Calculated properties

ordered Mg0.25Cd0.75S0.5Se0.5 (space group No. 160) (cell parameters taken from MgPb3S2Se2) was studied in DFT-HSE06, where its theoretical lowest direct band-gap energy E_dir equals 1.424 eV.
Within DFT-HSE06, Zn3SSeTe (space group No. 8) (applied [001]–[010] shear of +3.38%) is found to have a theoretical lowest direct band-gap energy E_dir of 2.106 eV.
Ba2LaNbO6 (space group No. 12) (-2% [100] uniaxial strain) was studied in DFT-HSE06, where its theoretical lowest direct band-gap energy E_dir equals 4.760 eV, its ΔE vs. the undeformed cell equals 3.359 meV/atom and its uniaxial stress (+ tensile, − compressive) equals -3.373 GPa.
Within r²SCAN+SOC, ordered In0.4Ga0.4Al0.2As (space group No. 119) is found to have a theoretical lowest direct band-gap energy E_dir of 0.649 eV.
Ba2CaWO6 (space group No. 12) (-2% [001] uniaxial strain) was studied in rMGGAC, where its theoretical lowest direct band-gap energy E_dir equals 3.540 eV. In experiments on unstrained Ba2CaWO6 (I4/m), the band gap is 3.6 eV (powder, diffuse reflectance).
Li2InRhO4 (space group No. 10) was studied in DFT-HSE06, where its theoretical lowest direct band-gap energy E_dir equals 3.246 eV, its harmonic mean of the directional hole effective masses equals 2.048 m_e, its VRH shear modulus G equals 49.58 GPa, its Hill Young's modulus EH equals 130.7 GPa, its VRH Poisson's ratio equals 0.318 and its longitudinal sound speed in the polycrystalline material equals 5.516 km/s.
Within DFT-HSE06, K2AlTlI6 (space group R3) (on the lattice of K2ScTlI6) is found to have a theoretical lowest direct band-gap energy E_dir of 2.953 eV.
Na2InGaH4 (space group Amm2) (+0.8% uniaxial strain along [001]) was studied in DFT-HSE06, where its theoretical lowest direct band-gap energy E_dir equals 1.520 eV, its ΔE vs. the undeformed cell equals 0.122 meV/atom and its uniaxial stress (+ tensile, − compressive) equals 0.293 GPa.
Within DFT-r2SCAN, rhombohedral perovskite LaAlO3 is found to have a theoretical lowest direct band-gap energy E_dir of 4.458 eV. In the lab, it shows a band gap of 5.6 eV (single crystal, optical measurement).
Within DFT-HSE06, ordered Hg0.5Zn0.5S0.25Se0.75 (space group No. 160) is found to have a theoretical lowest direct band-gap energy E_dir of 0.595 eV.
Within HISS+SOC, ordered MgS0.5Te0.5 (space group No. 160) (applied [1-100]–[0001] shear of +3%) is found to have a theoretical lowest direct band-gap energy E_dir of 2.371 eV.
Within B1WC, Al3NP2 (space group Imm2) (at 5 GPa) is found to have a theoretical lowest direct band-gap energy E_dir of 1.007 eV.
Within GAM, NaLi2AsBr6 (space group No. 148) is found to have a theoretical lowest direct band-gap energy E_dir of 3.158 eV.
ordered In0.25Ga0.5Al0.25P (space group No. 25) was studied in DFT-HSE06, where its theoretical lowest direct band-gap energy E_dir equals 2.272 eV.
Sr2SnO4 (space group No. 64) (at a pressure of 10 GPa) was studied in DFT-r2SCAN, where its theoretical lowest direct band-gap energy E_dir equals 4.401 eV. Measurements on Sr2SnO4 (Cmce) at ambient pressure find an optical gap of 4.6 eV (roughly, at an unstated temperature, by optical absorption).
Within LC-ωPBE+SOC, HfTiN2S (space group No. 107) is found to have a theoretical lowest direct band-gap energy E_dir of 6.495 eV, a second-order elastic constant C11 of 203.9 GPa, a second-order elastic constant C12 of 125.5 GPa, a second-order elastic constant C13 of 107.2 GPa, a second-order elastic constant C33 of 274.6 GPa and a second-order elastic constant C44 of 0.09 GPa.
Al2Te3 (space group Cc) (at 2 GPa) was studied in DFT-HSE06, where its theoretical lowest direct band-gap energy E_dir equals 2.151 eV. In experiments on Al2Te3 (hexagonal, P63mc) at ambient pressure, the band gap is 2.3 eV.
B2AsN (space group P-4m2) was studied in DFT-r2SCAN, where its theoretical lowest direct band-gap energy E_dir equals 0.170 eV.
Li2PbGeSe2S2 (space group Fmm2) was studied in DFT-PBEsol, where its theoretical lowest direct band-gap energy E_dir equals 1.921 eV.
Rb2AcBiS4 (space group P2/m) (at 4 GPa) was studied in DD-RSH-CAM, where its theoretical lowest direct band-gap energy E_dir equals 3.421 eV.
TlCu3S2 (space group P-3m1) (on the lattice of KCu3S2) was studied in HLE16, where its theoretical lowest direct band-gap energy E_dir equals 2.684 eV.
Within DFT (LDA), BaLaH5 (space group No. 15) is found to have a theoretical lowest direct band-gap energy E_dir of 1.790 eV.
MgCd3S4 (space group R3m) (-3% biaxial strain in the (10-10) plane) was studied in HISS, where its theoretical lowest direct band-gap energy E_dir equals 2.918 eV, its ΔE vs. the undeformed cell equals 12.47 meV/atom and its mean in-plane normal stress in the tension-positive convention equals -2.709 GPa.
Within DFT-HSE06, ordered GeSe0.5Te0.5 (space group No. 160) is found to have a theoretical lowest direct band-gap energy E_dir of 1.419 eV.